DFT results

Formula & Symmetry & System & Theory & Remark & Magnetic moment per atom [μB per atom] & experimental value \\
\hline
tetragonal VSrO$_{2}$H & No. 123 & - & DFT-PBEsol & - & 0.00 & - \\
cubic ZnRu & No. 221 & - & vdW-DF-cx+SOC & doubtful & 0.30 & - \\
Zr2FeAl3 & R-3m & spins tetrahedral & DFT (LDA) & - & 0.00 & - \\
tetragonal Al$_{2}$CoIr$_{2}$FeTi$_{2}$ & No. 115 & - & MVS & doubtful & 0.03 & - \\
cubic CoTi & No. 221 & -2.4% uniaxial strain along [111] & LDA (VWN) & doubtful & 0.00 & - \\
monoclinic Ni$_{4}$Pd & No. 12 & - & BEEF-vdW & - & 0.57 & - \\
inverse Heusler CoMn$_{2}$Ge & - & -2.25% biaxial strain in the (001) plane, other dimensions held & DFT-PBEsol & - & 0.75 & unstrained CoMn2Ge (F-43m): saturation moment per atom = 0.7475 μB (polycrystal, 5 K, SQUID) \\
Co4Fe5Ni & P2/m & - & DFT-PBEsol & - & 2.06 & Co4Fe5Ni (alloy, Im-3m): saturation moment per atom = 2.126 μB (300 K, VSM saturation at room temperature) \\
tetragonal ZnSc$_{2}$GdN & No. 123 & - & HISS & - & 1.44 & - \\
Rb$_2$MoF$_6$ & P$\bar{3}$m1 & lattice parameters set to Cs$_2$MoF$_6$ values & DFT-PBEsol & - & 0.22 & - \\
tetragonal Cd$_{2}$CuV & No. 123 & - & N12 & not the ground state & 0.49 & - \\
tetragonal MnNaAsO$_{4}$ & No. 82 & spins 120° spiral & PBEsol+U & - & 0.00 & - \\
triclinic Pt$_{4}$Cr & No. 2 & -3.6% biaxial strain in the (100) plane, other dimensions held & DFT-r2SCAN & - & 0.00 & - \\
tetragonal CoIrLu$_{2}$ & No. 123 & - & WC & - & 0.10 & - \\
CoRu2Cu & P4/mmm & - & r²SCAN-L & doubtful & 0.30 & - \\
tetragonal USiS & No. 129 & +2.4% biaxial strain in the (001) plane, other dimensions held & PBEsol+SOC & - & 0.46 & - \\